Calculated properties

1. hexagonal Hf5Pt3 [P63/mcm, #193], neutral Hf interstitial, 32-atom cell, Hf-rich: DFT (r2SCAN) energy of formation 3.33 eV
2. monoclinic diantimony tritelluride [C2/m, #12]: PET-OMat-S+D3(BJ) (machine-learned potential) G_VRH 15.33 GPa, Hill Young's modulus EH 38.05 GPa, polycrystalline Poisson's ratio ν (Hill average) 0.241; vs expt.: Sb2Te3 (R-3m): shear modulus 18 GPa (polycrystal, 300 K, resonant ultrasound), Young's modulus 45 GPa (polycrystal, 300 K, resonant ultrasound)
3. cubic PdSnS [P213, #198], (001) facet, 6.1 Å film: DFT (r2SCAN) γ_surf 0.69 J/m2
4. VW3Se8 [Pmm2], neutral W vacancy (site 3 of 3), 24-atom cell: DFT-PBEsol (remark: doubtful) net μ_spin per cell 0.000 Bohr magnetons
5. MgS [Pmmn], Bi substituting for Mg (site 2 of 2), 1 in 24: r²SCAN+D4 net μ_spin per cell 1 Bohr magnetons
6. tetragonal MgLaZnIn2 [I-4m2, #119], neutral Mg-site vacancy, 25-atom cell, from the pure elements: PET-OMat-S (machine-learned potential) energy of formation 0.12 eV
7. Ga4Al2As3Sb3 [P3m1], neutral As vacancy (site 3 of 3), 36-atom cell: DFT (r2SCAN) mean outward displacement of first-shell atoms from the defect site -0.190 Å, largest atomic shift in the host crystal 0.510 Å
8. alpha-ditantalum carbide, Ni dopant on a Ta site, 1 in 18: hybrid DFT (HSE06) density of states within about 0.4 eV of the Fermi energy 0.224 states/eV per atom